Formula  Space group  System  Method  Remark  Result  observed
CdSnO2  P4/nmm  -  LDA  -  mean density of states in a window of roughly ±0.2 eV centred on EF 0.190 states/eV per atom  -
Ti₄Nb₄C₅  #8  +3.6% biaxial strain in the (001) plane, other dimensions held  GGA-PBEsol  -  mean density of states in a window of roughly ±0.4 eV centred on EF 0.513 states/eV per atom; strain energy per atom 44.47 meV/atom; average in-plane stress (σxx + σyy)/2 (tensile > 0) 14.62 GPa  -
Sc4InN5  Immm  +1.6% biaxial strain in the (010) plane  GGA-PBEsol  -  calculated minimum direct energy gap 0.638 eV  -
Ru₃Co  #25  on the lattice of Ru3Rh  WC  -  magnetic moment per atom 0.15 μ_B/atom  -
α-WC  -  -  GGA-PBE  -  mean density of states in a window of roughly ±0.2 eV centred on EF 0.144 states/eV per atom; Drude ħω_p (rms average over x, y and z) 3.134 eV; ab-plane unscreened plasma frequency 3.153 eV; intraband plasma energy for polarisation parallel to the c axis 3.095 eV; ⟨ρλ⟩ (orientational average) 26.69 10⁻¹⁶ Ω m²; ρλ perpendicular to the c-axis 25.41 10⁻¹⁶ Ω m²  -
Sr₂TiSnO₆  #123  -  GGA-PBEsol  doubtful  effective mass of electrons 0.64 m_0  -
hcp Mg  -  at 4 GPa  SCAN  -  lowest ω_opt(Γ) (< 0 if imaginary) 144.0 1/cm  -
PbSn  #221  -  PET-OMat-S (machine-learned potential)  -  structural energy difference relative to the F222 form -8.940 meV/atom  -
Ge₂SSe  #11  +3.6% biaxial strain in the (001) plane  LDA  -  effective mass of electrons 0.25 m_0  -
cubic Na3SbSe4  I-43m  -  HSE06@PBE  -  calculated band gap 2.00 eV  -
GeNiSi  F-43m  -  GGA-PBEsol  without LO-TO splitting  maximum zone-center phonon frequency (no LO-TO splitting) 274 1/cm  -
GeSi5  P3m1  -2% uniaxial strain along [0001]  HSE06@PBE  -  calculated minimum direct energy gap 1.491 eV  -
cubic perovskite MgTiO₃  -  -  GGA-PBEsol  without LO-TO splitting  maximum zone-center phonon frequency (no LO-TO splitting) 642 1/cm  MgTiO3 (R-3): highest zone-centre phonon = 714 cm⁻¹ (powder, 293 K, Raman spectroscopy)
SnGeBi₂Te₅  #1  P1 order with 44% unlike pairs  SCAN  doubtful: it includes the strain energy of another functional's geometry  relative energy vs. Cm ordering 1.828 meV/atom  -
Li₂TaSbO₆  #146  -  GGA-PBE  -  calculated minimum direct energy gap 2.857 eV  -
GaIn2BN4  Pmm2  -  rev-vdW-DF2  -  volume per atom 15.2 Å^3/atom  -